Calculated properties

Calculations on zirconium(IV) chloride (ZrCl₄) in P2/c (at 8 gigapascals) with PBE+D3(BJ) yield a theoretical smallest direct gap of 2.918 eV.
Calculations on PbHgSeTe in R3m with HSEsol yield a theoretical smallest direct gap of 0.828 eV.
Calculations on silver(I) chloride (AgCl) in P6₃mc with DFT (r2SCAN) yield a theoretical smallest direct gap of 1.553 eV. When AgCl (Fm-3m) is measured, the smallest direct gap is 5.15 eV.
Calculations on zirconium titanate (ZrTiO₄) in P4̄m2 (at 3 gigapascals) with rSCAN yield a theoretical smallest direct gap of 2.856 eV. As measured, ZrTiO4 (alloy, Pbcn) at ambient pressure has a band gap of 3.65 eV (diffuse reflectance at room temperature).
With HSE06@PBE, we obtain for wurtzite aluminum antimonide (+0.5% (112̄0) biaxial strain) a theoretical smallest direct gap of 1.568 eV. In the lab, unstrained AlSb (F-43m) shows a smallest direct gap of 2.22 eV (300 K).
With optB88-vdW, we obtain for InAlN₂ in Cm a theoretical smallest direct gap of 1.310 eV. When Al0.5In0.5N (alloy, wurtzite, P63mc) is measured, the optical gap is 2.56 eV (film, sputtered on sapphire, degenerate n-type 10^20-10^21 cm-3, Burstein-Moss shifted).
With HSE03, we obtain for Zn4SSe2Te in Pmm2 (-1% uniaxial strain along [100]) a theoretical smallest direct gap of 1.923 eV.
Calculations on gallium(III) phosphide (GaP) in R3̄m (+1.2% (0001) biaxial strain) with DFT (PBE) yield a theoretical smallest direct gap of 0.948 eV. Measurements on unstrained GaP (F-43m) find a smallest direct gap of 2.77 eV (E0 transition).
With DFT (LDA), we obtain for KTiAsCl₂ in P6̄m2 (remark: doubtful: the gap is so narrow that the bands may be crossed or inverted) a theoretical smallest direct gap of 0.492 eV.
Calculations on Al2PAs in P-4m2 (+2% uniaxial strain along [110], other dimensions held) with GW (G₀W₀@PBEsol) yield a theoretical smallest direct gap of 2.006 eV.
With DFT (PBEsol), we obtain for InGa₂ScN₄ in P4̄2m (-2% uniaxial strain parallel to [100]) a theoretical smallest direct gap of 1.818 eV.
Calculations on WMoSe2Te2 in P3m1 (-1.5% biaxial strain in the (0001) plane) with rev-vdW-DF2 yield a theoretical smallest direct gap of 1.268 eV.
Calculations on epsilon-InSe in P-6m2 (-1.6% biaxial strain in the (0001) plane) with DFT (LDA) yield a theoretical smallest direct gap of 0.361 eV. As measured, unstrained InSe (P-6m2) has a band gap of 1.31 eV (4 K, near-band-edge photoluminescence peak).
Calculations on rock-salt lithium fluoride with DFT (PBE) yield a theoretical smallest direct gap of 8.884 eV. Experimentally, LiF (Fm-3m) has a band gap of 14.2 eV.
Calculations on Al4Se3S in P3m1 with HSE06@PBE yield a theoretical smallest direct gap of 3.069 eV.
With DFT (PBEsol), we obtain for K₃Cl₂I in P6̄m2 (at 6 gigapascals) a theoretical smallest direct gap of 3.423 eV.
With HSE06@PBE, we obtain for InAlP₂ in P4̄m2 (-0.8% (001) biaxial strain) a theoretical smallest direct gap of 2.363 eV. Experimentally, Al0.5In0.5P (alloy, F-43m) has a smallest direct gap of 2.69 eV (film, 5 K).
With hybrid DFT (HSE06), we obtain for zinc-blende ZnTe (+2% (111) biaxial strain) a theoretical smallest direct gap of 1.567 eV. In the lab, unstrained ZnTe (F-43m) shows a band gap of 2.28 eV (298 K).
Calculations on magnesium germanium nitride (MgGeN₂) in P3m1 (+1.6% uniaxial strain parallel to [0001]) with r²SCAN+D3(BJ) yield a theoretical smallest direct gap of 0.619 eV. In the lab, MgGeN2 (Pna21) shows a band gap of 4.28 eV (film, optical transmittance).
With DFT (PBE), we obtain for TiRuTe in F4̄3m (+4.5% (111) biaxial strain, out-of-plane dimension fixed) a theoretical smallest direct gap of 0.512 eV.
With DFT (PBE), we obtain for CdHg₅Te₆ in C2 a theoretical smallest direct gap of 0.678 eV.
Calculations on a 2D form of molybdenum(IV) sulfide (MoS₂) (at the lattice parameters of MoSe₂) with hybrid DFT (HSE06) yield a theoretical smallest direct gap of 1.921 eV.
With HSE06@PBE, we obtain for Ga₂PAs in Cm (-0.8% uniaxial strain parallel to [001]) a theoretical smallest direct gap of 1.683 eV. When GaP0.5As0.5 (alloy, F-43m) is measured, the smallest direct gap is 2.04 eV (polycrystal, 1e+17 carriers per cm³, 300 K, electroreflectance).
Calculations on wurtzite zinc(II) sulfide (wurtzite-type initial configuration) with hybrid DFT (HSE06) yield a theoretical smallest direct gap of 3.456 eV. In experiments on it, the band gap is 3.91 eV (2H, 2 K, gap at Gamma).
With DFT (LDA), we obtain for Y₂ScGaAlN₅ in Cm a theoretical smallest direct gap of 1.376 eV.
With GW (G₀W₀@PBE), we obtain for wurtzite ZnSe in P63mc (+2% biaxial strain in the (0001) plane) a theoretical smallest direct gap of 1.996 eV. In the lab, unstrained ZnSe (wurtzite, P63mc) shows a band gap of 2.8 eV.
Calculations on Ga₆PAs₅ in Cm (-2.25% (001) biaxial strain) with HSE06@PBE yield a theoretical smallest direct gap of 1.307 eV.
With DFT (PBEsol), we obtain for Tl2TiF6 in P-3m1 a theoretical smallest direct gap of 4.173 eV.
With PBE+D3(BJ), we obtain for GaAlS₃ in Cc (+1.5% (001) biaxial strain) a theoretical smallest direct gap of 2.248 eV.
With DFT (LDA), we obtain for W₄Se₃Te₅ in P3m1 (+1.6% (0001) biaxial strain, out-of-plane dimension fixed) a theoretical smallest direct gap of 0.711 eV.
Calculations on wurtzite SiGe with DFT (r2SCAN) yield a theoretical smallest direct gap of 0.781 eV.
With PBEsol+D3, we obtain for dicopper oxide (Cu₂O) in Pn3̄m (+1.5% uniaxial strain parallel to [111]) a theoretical smallest direct gap of 0.534 eV. In the lab, unstrained Cu2O (cubic, Pn-3m) shows a band gap of 2.17 eV (298 K).